Simulation summary

formula	symmetry	theory	result	experiment
MnIr4	I4/m	DFT (PBEsol)	resistivity at 300 K (a) 20 μΩ cm; resistivity at 300 K (c) 21 μΩ cm	-
Nb6Zn7	R-3m	DFT (r2SCAN)	resistivity at 300 K (a) 64 μΩ cm; resistivity at 300 K (c) 34 μΩ cm	-
SrPd2SnSi	P4/nmm	PBEsol + spin-orbit coupling	resistivity at 300 K (a) 23 μΩ cm; resistivity at 300 K (c) 78 μΩ cm	-
Pt4Si	P4/nmm	PBEsol + spin-orbit coupling	resistivity at 300 K (a) 10 μΩ cm; resistivity at 300 K (c) 22 μΩ cm	-
tungsten digermanide	Pnma	DFT (r2SCAN)	resistivity at 300 K (a) 45 μΩ cm; resistivity at 300 K (b) 30 μΩ cm; resistivity at 300 K (c) 35 μΩ cm	-
W2NiB2	Immm	PBEsol + spin-orbit coupling	resistivity at 300 K (a) 36 μΩ cm; resistivity at 300 K (b) 35 μΩ cm; resistivity at 300 K (c) 50 μΩ cm	-
Ca2SnGe2	P4/mbm	PBEsol + spin-orbit coupling	resistivity at 300 K (a) 30 μΩ cm; resistivity at 300 K (c) 50 μΩ cm	-
Fe4CoGe2	R-3m	DFT (PBEsol)	resistivity at 300 K (a) 16 μΩ cm; resistivity at 300 K (c) 42 μΩ cm	-
dicobalt boride	Fddd	DFT (PBEsol)	resistivity at 300 K (a) 26 μΩ cm; resistivity at 300 K (b) 22 μΩ cm; resistivity at 300 K (c) 37 μΩ cm	Co2B (I4/mcm): resistivity 33 μΩ cm (298 K)
Er4YAl15	R-3m	DFT (r2SCAN)	resistivity at 300 K (a) 20 μΩ cm; resistivity at 300 K (c) 16 μΩ cm	-
MnCo5Al4	P4/mmm	DFT (PBEsol)	resistivity at 300 K (a) 10 μΩ cm; resistivity at 300 K (c) 20 μΩ cm	-
Sc2Ir5P2	P4/mmm	PBEsol + spin-orbit coupling	resistivity at 300 K (a) 26 μΩ cm; resistivity at 300 K (c) 38 μΩ cm	-
ordered Ta0.5Nb0.5Pt	Cmmm	DFT (r2SCAN)	resistivity at 300 K (a) 10 μΩ cm; resistivity at 300 K (b) 9.6 μΩ cm; resistivity at 300 K (c) 10 μΩ cm	-
Fe7Ir	P4/mmm	DFT (PBEsol)	resistivity at 300 K (a) 14 μΩ cm; resistivity at 300 K (c) 15 μΩ cm	-
Sc3Ru2Zn	P4/mmm	DFT (r2SCAN)	resistivity at 300 K (a) 11 μΩ cm; resistivity at 300 K (c) 12 μΩ cm	-
LaMg2Pd	Cmcm	DFT (r2SCAN)	resistivity at 300 K (a) 27 μΩ cm; resistivity at 300 K (b) 95 μΩ cm; resistivity at 300 K (c) 43 μΩ cm	-
Ni5Al3	Cmmm	DFT (r2SCAN)	resistivity at 300 K (a) 10 μΩ cm; resistivity at 300 K (b) 19 μΩ cm; resistivity at 300 K (c) 11 μΩ cm	-
Zr2GaGe3	Amm2	DFT (r2SCAN)	resistivity at 300 K (a) 27 μΩ cm; resistivity at 300 K (b) 13 μΩ cm; resistivity at 300 K (c) 38 μΩ cm	-
niobium monoarsenide	P-6m2	DFT (r2SCAN)	resistivity at 300 K (a) 40 μΩ cm; resistivity at 300 K (c) 15 μΩ cm	NbAs (I41md): resistivity 35 μΩ cm (single crystal, 300 K, electrical transport)
BaPd4B	Pnma	DFT (r2SCAN)	resistivity at 300 K (a) 14 μΩ cm; resistivity at 300 K (b) 30 μΩ cm; resistivity at 300 K (c) 57 μΩ cm	-
Fe3AlSi2	P4/mmm	DFT (r2SCAN)	resistivity at 300 K (a) 8.2 μΩ cm; resistivity at 300 K (c) 9.0 μΩ cm	-
Y3Cu4Ge4	Immm	DFT (r2SCAN)	resistivity at 300 K (a) 14 μΩ cm; resistivity at 300 K (b) 24 μΩ cm; resistivity at 300 K (c) 34 μΩ cm	-
W2MnB2	P4/mbm	DFT (PBEsol)	resistivity at 300 K (a) 22 μΩ cm; resistivity at 300 K (c) 37 μΩ cm	-
ScMg2Rh3	P-3m1	DFT (r2SCAN)	resistivity at 300 K (a) 4.2 μΩ cm; resistivity at 300 K (c) 4.4 μΩ cm	-
BaLa2Te3	P-3m1	DFT (r2SCAN)	resistivity at 300 K (a) 48 μΩ cm; resistivity at 300 K (c) 93 μΩ cm	-
SmRhSn	P-62m	DFT (r2SCAN)	resistivity at 300 K (a) 100 μΩ cm; resistivity at 300 K (c) 48 μΩ cm	-
La5P4S	Immm	DFT (r2SCAN)	resistivity at 300 K (a) 26 μΩ cm; resistivity at 300 K (b) 24 μΩ cm; resistivity at 300 K (c) 30 μΩ cm	-
GdOs2B2	Fddd	DFT (PBEsol)	resistivity at 300 K (a) 140 μΩ cm; resistivity at 300 K (b) 49 μΩ cm; resistivity at 300 K (c) 46 μΩ cm	-
BaTl2	P63/mmc	DFT (r2SCAN)	resistivity at 300 K (a) 31 μΩ cm; resistivity at 300 K (c) 80 μΩ cm	-
Co3Pt5	P4/mmm	DFT (PBEsol)	resistivity at 300 K (a) 4.0 μΩ cm; resistivity at 300 K (c) 5.7 μΩ cm	-
HfZr2C3	P-3m1	PBEsol + spin-orbit coupling	resistivity at 300 K (a) 15 μΩ cm; resistivity at 300 K (c) 15 μΩ cm	-
ZrPtGa	P-62c	PBEsol + spin-orbit coupling	resistivity at 300 K (a) 450 μΩ cm; resistivity at 300 K (c) 76 μΩ cm	-